Simulation summary

formula & space group & case & functional & remark & ionization potential [eV] & experiment \\
\hline
Al$_{5}$P$_{2}$As$_{3}$(100) slab & Imm2 & 7.9 Å thick & DFT (PBEsol) & - & 5.5 & - \\
SnGeSe$_{4}$ & P2/m & atomically thin sheet, 1L & rev-vdW-DF2 & - & 5.9 & - \\
orthorhombic GeSe & - & atomically thin sheet, 3 monolayers & PBE0@PBE & - & 5.2 & GeSe (orthorhombic layered, Pnma): ionisation energy = 5.48 eV (XPS) \\
SrCaO$_{2}$(11$\bar{2}$0) slab & P$\bar{6}$m2 & 6.8 Å thick & DFT (PBEsol) & - & 2.2 & - \\
Bi$_{2}$ScIn$_{3}$Sb$_{2}$Te$_{12}$ & - & atomically thin sheet & DFT (PBE) & doubtful & 5.2 & - \\
Al$_{2}$SeS & - & As substituting for Se ($\mathrm{As_{Se}}$) in a sheet, 1-in-9 replacement & HSE06@PBE & doubtful & 6.0 & - \\
rock-salt CaSe(001) slab & - & 11.8 Å thick & HSE06@PBE & - & 5.4 & - \\
ZnInAlO$_{4}$(11$\bar{2}$0) slab & R3m & 8.2 Å thick & DFT (PBE) & - & 6.1 & - \\
GaAlN$_{2}$(11$\bar{2}$0) slab & P3m1 & 7.9 Å thick & DFT (PBEsol) & - & 5.8 & - \\
Na$_{4}$SnS$_{4}$(001) slab & P$\bar{4}$2$_{1}$c & 7.0 Å thick & HSE06@PBE & - & 6.6 & - \\
Janus SnSSe & P3m1 & sheet, 2 layers & HSE06@PBE & doubtful & 6.3 & - \\
tetragonal LaOCl(100) slab & P4/nmm & 12.4 Å thick & HSE06+D3(BJ)-ATM & - & 6.5 & - \\
PbSn4Se5 & I4/mmm & (110) surface, 6.0 Å film & r2SCAN+rVV10 & - & 4.0 & - \\
Mg$_{2}$SnS$_{3}$(10$\bar{1}$0) slab & P$\bar{3}$m1 & 9.8 Å thick & DFT (r2SCAN) & - & 4.3 & - \\
SnO$_{2}$ & - & (110) thin film, ca. 7 Å thick & DFT (PBEsol) & - & 6.8 & - \\
MgCdCl4 & C2/m & sheet, 3 layers & DFT (LDA) & - & 8.2 & - \\